Calculated properties

Formula, Space group, Case, Functional, Remark, Result, measured
hafnium oxide (HfO2), Pmn2_1, -, RS-DDH+SOC, -, calculated band gap 5.90 eV, HfO2 (phase not stated): band gap = 5.6 eV
MoWBC2, Imm2, 1/1 superlattice, r2SCAN+rVV10, -, density of states within about 0.4 eV of the Fermi level 0.430 states/eV per atom, -
Mn-Cu-Co-Sn compound MnCuCo4Sn2, P4/mmm, 1/1 superlattice, HSE03, doubtful: it relaxed to a cell whose proportions differ from the given one's by over 8%, density of states within about 0.4 eV of the Fermi level 0.373 states/eV per atom; spin polarisation near the Fermi level -35.13 %; largest spin moment on one atom 4.109 μB, -
Pd4NiCu3, P4/mmm, -, HSE06, -, calculated band gap 0.00 eV, -
V2CoIrNi2Si6, Pc, 2/2 superlattice, MACE-MPA-0 (machine-learned potential), -, volume 14.1 Å³/atom, -
La-Y-Mg-Ga compound LaYMgGa, P4mm, -, revTPSS, -, calculated band gap 0.00 eV, -
V-Pt compound VPt, P4/mmm, -, PBEsol, -, volume 13.8 Å³/atom, volume = 14.08 Å³/atom (diffraction)
Mo-Ni-Pd compound MoNi3Pd4, P-4m2, -, r2SCAN+rVV10, -, calculated band gap 0.00 eV, -
cubic CaSiO3 perovskite, Pm-3m, -, MACE-MPA-0 (machine-learned potential), -, volume 9.4 Å³/atom, CaSiO3 (P-1): volume = 13.26 Å³/atom (diffraction)
Co3Al, Fm-3m, -, LDA, -, density of states within about 0.4 eV of the Fermi level 1.314 states/eV per atom; spin polarisation near the Fermi level -64.73 %; largest spin moment on one atom 1.548 μB, -
InGaBiAs, Pmm2, 1 + 1 superlattice, PBEsol, -, volume 29.8 Å³/atom, -
Nb2Fe, I4/mmm, -, SevenNet-0 (machine-learned potential), doubtful: it relaxed to a cell whose proportions differ from the given one's by over 8%, elastic constant C44 35.15 GPa; highest zone-centre vibration of the computed cell 221.5 cm⁻¹; Poisson's ratio (Hill average) 0.420; longitudinal speed of sound in a polycrystal 5.540 km/s; transverse speed of sound in a polycrystal 2.052 km/s; elastic Debye temperature 277.0 K, -